| formula | space group | case | method | theoretical smallest direct gap [eV] | observed |
|---|---|---|---|---|---|
| AlB3As4 | P-43m | -1.5% biaxial strain in the (001) plane | RPBE+D3 | 0.793 | - |
| In3Al2N5 | R3m | - | HSE | 1.400 | Al0.40In0.60N (alloy, P63mc): optical gap = 2.3 eV (film, 298 K, apparent gap, high residual carrier concentration, optical transmittance) |
| InN5Sc4 | Immm, No. 71 | (100) plane strained biaxially by +1.5% | GGA-PBEsol | 0.745 | - |
| B1 PbTe | - | at a pressure of 1.5 GPa | GW (G0W0@PBE) | 0.836 | PbTe (rocksalt, Fm-3m) at ambient pressure: smallest direct gap = 0.32 eV (300 K, direct) |
| NbO5Ta | P2/m, No. 10 | - | GGA-PBE | 2.488 | - |
| BaO6SrTi2 | Cm, No. 8 | (001) plane strained biaxially by +1.5% | PBE0 | 4.701 | BaO6SrTi2 (alloy, Pm-3m): smallest direct gap = 3.96 eV (film, optical transmittance) |
| Cl2Ge | - | two-dimensional crystal | GGA-PBEsol | 3.141 | - |
| Li2ZnNb2O7 | I4/mmm | - | GGA-PBE | 1.225 | - |
| TiSn3S8 | R-3m | +2% uniaxial strain along [11-20] | HSE | 1.275 | - |
| SbScSeTe2 | - | two-dimensional crystal, strained +2% along both in-plane axes | HSE | 1.560 | - |
| Mo2SSe2Te | Cm, No. 8 | uniaxial strain ∥ [001]: +2.4% | PBE+D3(BJ) | 0.752 | - |
| Bi2CaMg2 | P-3m1, No. 164 | - | r²SCAN+D4 | 1.190 | - |
| HgMgO2 | P3m1, No. 156 | - | PBEsol0 | 1.493 | - |
| As5GaSr6 | P63/mcm, No. 193 | - | optB88-vdW | 1.131 | - |
| Mg2O3Zn | I4/mmm, No. 139 | (001) plane strained biaxially by -0.75% | HSE | 5.211 | - |
| AlGaO6Sc2 | Cm, No. 8 | - | GGA-PBEsol | 3.987 | - |
| I2O5 | P21/c, No. 14 | (010) plane strained biaxially by +1.5% | GGA-PBEsol | 2.726 | - |
| MoRe2Se4 | P1, No. 1 | - | GGA-PBEsol | 1.151 | - |
| AsBrPbSr | Pmm2, No. 25 | - | PBE+D3(BJ) | 1.116 | - |
| MgZnO2 | P4/mmm | +2% biaxial strain in the (001) plane | GW (G0W0@PBE) | 3.829 | MgZnO2 (alloy, P63mc): band gap = 4.5 eV (film) |
| AlBP2 | P3m1 | -1% biaxial strain in the (0001) plane | SCAN | 1.367 | - |
| O2Ti | P42/nmc, No. 137 | keeping the HfO2 lattice | revPBE | 2.144 | unstrained O2Ti (anatase, I41/amd): smallest direct gap = 3.5 eV |
| HfO4Zr | Pc, No. 7 | - | PBE0@PBE | 6.486 | - |
| GeLi8O8Si | Amm2, No. 38 | - | HSE06@PBE | 6.497 | - |